crystal; space group; system; experiment; method; remark; volume [Å³/atom]
Ni3Pt4Cu; P4/mmm; uniaxial strain ε = +3% along [001]; -; HSE06; doubtful; 14
CdSiN2; I-42d; +2.4% biaxial strain in the (001) plane; -; HSE06; -; 12
uranium trisilicide; Pm-3m; -; volume 16.44 Å³/atom (diffraction); CHGNet 0.3.0 (machine-learned potential); -; 16
Sc5Ag4In; P4/mmm; -; -; SevenNet-l3i5 (machine-learned potential); -; 21
RuCo2GeSi2; Amm2; -; -; PBEsol; -; 12
MgY3Ga2; P4/mmm; -; -; vdW-DF-cx; -; 23
Hf2NiCu3AlGa; P3m1; +1.5% (0001) biaxial strain; -; r2SCAN; -; 15
PtNi9; P-6m2; ferromagnetic configuration; -; PBEsol; -; 11
SiSn; P4122; -; -; r2SCAN; -; 27
Pd4AuCuSn4; Pm; uniaxial strain ε = +1.2% along [010]; -; PBEsol; -; 19
HfPdMn; I4mm; -; -; r2SCAN; not the ground state; 17
LaMnIn5; P4/mmm; -0.5% (100) biaxial strain; -; PET-OMat-S (machine-learned potential); -; 25
C8H4Cl2N2; C2/c; -; volume 12.25 Å³/atom (120 K, diffraction); PET-MAD-S 1.6+D3(BJ) (machine-learned potential); -; 12
cubic perovskite barium ruthenate; Pm-3m; external pressure of 12 GPa; BaRuO3 (R-3m) at ambient pressure: volume 13.78 Å³/atom (diffraction); r2SCAN; -; 12
AlBPSb; Pm; -; -; PBEsol; -; 19
silicon disulfide; I4/mcm; -; SiS2 (I-42d): volume 21.34 Å³/atom (diffraction); PET-OMat-S+D3(BJ) (machine-learned potential); -; 26
UPd2Sn2; I4/mmm; -; -; r2SCAN; -; 22
LiBiSi2O6; R3; -; -; CHGNet 0.3.0 (machine-learned potential); -; 9
antiperovskite Sc3TlC; -; -; -; optB88-vdW; -; 19
PbSn2Zn2Te5; I4mm; -; -; PET-OMat-S (machine-learned potential); -; 30
Ta2NbWSe8; Pmm2; -; -; rev-vdW-DF2; -; 22
AuCl3; P21/c; -1.5% uniaxial strain along [100]; unstrained AuCl3 (P21/c): volume 26.81 Å³/atom (diffraction); PET-MAD-S 1.6+D3(BJ) (machine-learned potential); -; 25
tetraindium tritelluride; Pnnm; -4.5% (100) biaxial strain; unstrained In4Te3 (Pnnm): volume 31.62 Å³/atom (diffraction); PET-OMat-S+D3(BJ) (machine-learned potential); -; 30
manganese(III) sulfide; R-3c; external pressure of 1.5 GPa; -; PBEsol; -; 14